Computed values

PBEsol gives rhombohedral Sn3AsO4F3 in R3 a volume of 18.1 Å³/atom.
PET-OMAD-S (machine-learned potential) gives tetragonal AlGa3P2N2 in I4/mmm a volume of 13.0 Å³/atom.
vdW-DF-cx gives tetragonal Lu-Pd-Ag compound Lu2PdAg in P4/mmm a volume of 20.5 Å³/atom.
r2SCAN gives rhombohedral copper cadmium zinc selenide CuCdZn5Se7 in R3m a volume of 23.1 Å³/atom.
LDA predicts that chalcopyrite MgSiAs2 has a volume of 22.9 Å³/atom.
PBEsol predicts that monoclinic ordered Ge0.5Si1.5C3 in Cm (pressure: 5 GPa) has a volume of 9.5 Å³/atom.
PET-OMat-S+D3(BJ) (machine-learned potential) gives monoclinic Hf2ZrS2Se4 in C2/m (-3% isotropic strain within the (001) plane) a volume of 22.6 Å³/atom.
r2SCAN predicts that hcp Hf in P63/mmc (+0.5% isotropic strain within the (10-10) plane) has a volume of 22.5 Å³/atom. When unstrained Hf (P63/mmc) is measured, the volume is 22.38 Å³/atom (diffraction).
PBEsol predicts that SrNiBr6 in R-3m has a volume of 28.2 Å³/atom.
PBEsol gives trigonal cesium lithium rhodium chloride Cs2LiRhCl6 in P-3m1 a volume of 26.4 Å³/atom.
PET-OMAD-S (machine-learned potential) gives rhombohedral lithium cadmium nitride Li4CdN2 in R-3m a volume of 10.8 Å³/atom.
HISS predicts that Cu2InAlS4 in I-42m (-4.5% uniaxial strain along [001]) has a volume of 19.5 Å³/atom.
r2SCAN+SOC gives Cd2Zn3S2Te3 in R3m (at 1.5 GPa) a volume of 26.5 Å³/atom.
PBEsol gives triclinic Li2Ca2Br3Cl3 in P1 a volume of 25.0 Å³/atom.
r2SCAN predicts that orthorhombic Pb2Si5C in Cmm2 has a volume of 21.5 Å³/atom.
HSE06 predicts that rhombohedral gold tin antimonide Au2SnSb in R-3m (-1.5% isotropic strain within the (11-20) plane) has a volume of 22.9 Å³/atom.
mBEEF predicts that Nb3In in P63/mmc has a volume of 18.6 Å³/atom. Experimentally, Nb3In (Pm-3n) has a volume of 18.64 Å³/atom (diffraction).
HSE06 gives rhombohedral copper aluminum tin oxide CuAlSn2O6 in R3 (pressure: 16 GPa) a volume of 10.0 Å³/atom.
PET-OMat-S (machine-learned potential) predicts that cubic Ru-Cu-Al compound RuCu2Al in F-43m has a volume of 12.9 Å³/atom.
PET-MAD-S 1.6 (machine-learned potential) predicts that cubic ordered Al0.75Ga0.25N in P-43m has a volume of 10.7 Å³/atom.
HSE06 gives FeAlH6 in R-3 a volume of 7.3 Å³/atom.
PBEsol predicts that tetragonal silver lanthanum silicide Ag2LaSi2 in P4/mmm has a volume of 19.1 Å³/atom. When Ag2LaSi2 (I4/mmm) is measured, the volume is 19.63 Å³/atom (diffraction).
PBEsol predicts that tetragonal Mo-Ru-Ir-Al compound Mo2RuIr5Al4 in I4/mmm (ε_[100] = -0.8%, uniaxial) has a volume of 13.6 Å³/atom.
PBEsol predicts that trigonal Ca-Sn compound CaSn2 in P-3m1 has a volume of 29.3 Å³/atom.